Formula; Symmetry; System; Theory; Result; measured
WAu5; P-62m, no. 189; biaxially strained by +2.4% in the (0001) plane; DFT (r2SCAN); "unit-cell parameter a 5.087 angstrom; c lattice constant 4.687 angstrom; ρ_calc 18.47 g cm⁻³; mean nearest-neighbour (NN) spacing 2.838 angstrom; shortest Au–neighbor distance in the first coordination shell 2.783 angstrom; maximum first-shell bond length around gold 3.017 angstrom"; -
Ni2GeSi; Pmc21, no. 26; +0.8% [100] uniaxial strain; DFT (r2SCAN); "unit-cell parameter a 3.405 angstrom; b-axis lattice constant 5.683 angstrom; c lattice constant 5.215 angstrom; ρ_calc 7.178 g cm⁻³; mean nearest-neighbour (NN) spacing 2.292 angstrom; shortest Ni–neighbor distance in the first coordination shell 2.268 angstrom"; -
In6AlSb7; R3m; -; DFT (r2SCAN); "unit-cell parameter a 4.600 angstrom; c lattice constant 78.80 angstrom; ρ_calc 5.410 g cm⁻³; mean nearest-neighbour (NN) spacing 2.800 angstrom; shortest In–neighbor distance in the first coordination shell 2.825 angstrom; maximum first-shell bond length around indium 2.848 angstrom"; -
Ta3WAl12; Immm, no. 71; biaxially strained by +3% in the (001) plane; DFT (r2SCAN); "unit-cell parameter a 5.568 angstrom; b-axis lattice constant 8.688 angstrom; c lattice constant 10.72 angstrom; ρ_calc 6.724 g cm⁻³; mean nearest-neighbour (NN) spacing 2.677 angstrom; shortest Al–neighbor distance in the first coordination shell 2.657 angstrom"; -
Al7PAs6; R3m, no. 160; -; DFT (r2SCAN); "unit-cell parameter a 3.993 angstrom; c lattice constant 68.46 angstrom; ρ_calc 3.527 g cm⁻³; mean nearest-neighbour (NN) spacing 2.437 angstrom; shortest Al–neighbor distance in the first coordination shell 2.373 angstrom; maximum first-shell bond length around aluminum 2.458 angstrom"; -
SiGe5O12; Cm; at 1.5 GPa; DFT (r2SCAN); "unit-cell parameter a 12.04 angstrom; b-axis lattice constant 9.355 angstrom; c lattice constant 4.765 angstrom; ρ_calc 3.923 g cm⁻³; mean nearest-neighbour (NN) spacing 1.696 angstrom; shortest O–neighbor distance in the first coordination shell 1.603 angstrom"; -
Co3CuNi4; Cm, no. 8; biaxially strained by -3% in the (001) plane; DFT (r2SCAN); "unit-cell parameter a 15.74 angstrom; b-axis lattice constant 2.375 angstrom; c lattice constant 4.449 angstrom; ρ_calc 9.559 g cm⁻³; mean nearest-neighbour (NN) spacing 2.374 angstrom; shortest Co–neighbor distance in the first coordination shell 2.371 angstrom"; -
Ge6Si5C3; Cm, no. 8; at 6 GPa; DFT (r2SCAN); "unit-cell parameter a 25.30 angstrom; b-axis lattice constant 3.523 angstrom; c lattice constant 5.076 angstrom; ρ_calc 4.579 g cm⁻³; mean nearest-neighbour (NN) spacing 2.039 angstrom; shortest Si–neighbor distance in the first coordination shell 1.887 angstrom"; -
Pb6SSeTe4; Cm, no. 8; -; hybrid DFT (HSE06); "unit-cell parameter a 19.65 angstrom; b-axis lattice constant 4.498 angstrom; c lattice constant 9.092 angstrom; ρ_calc 7.925 g cm⁻³; mean nearest-neighbour (NN) spacing 3.076 angstrom; lattice angle β of the conventional cell 103.6 deg"; -
BaMgLa2O5; Immm, no. 71; -; DFT (r2SCAN); "unit-cell parameter a 3.887 angstrom; b-axis lattice constant 6.047 angstrom; c lattice constant 11.88 angstrom; ρ_calc 6.176 g cm⁻³; mean nearest-neighbour (NN) spacing 2.291 angstrom"; -
C6H12AgN2O8; P-1; at 2 GPa; r²SCAN+D3(BJ); "unit-cell parameter a 4.534 angstrom; b-axis lattice constant 6.226 angstrom; c lattice constant 8.974 angstrom; ρ_calc 2.407 g cm⁻³; mean nearest-neighbour (NN) spacing 1.157 angstrom; shortest H–neighbor distance in the first coordination shell 0.978 angstrom"; -
NpCuSe2; P21/c, no. 14; -; DFT-PBEsol; "unit-cell parameter a 6.409 angstrom; b-axis lattice constant 7.234 angstrom; c lattice constant 6.953 angstrom; ρ_calc 9.518 g cm⁻³; mean nearest-neighbour (NN) spacing 2.503 angstrom; lattice angle β of the conventional cell 96.97 deg"; a = 6.68, b = 7.438, c = 7.107 Å (single crystal, 100 K, single-crystal X-ray diffraction, on the paper's own axes)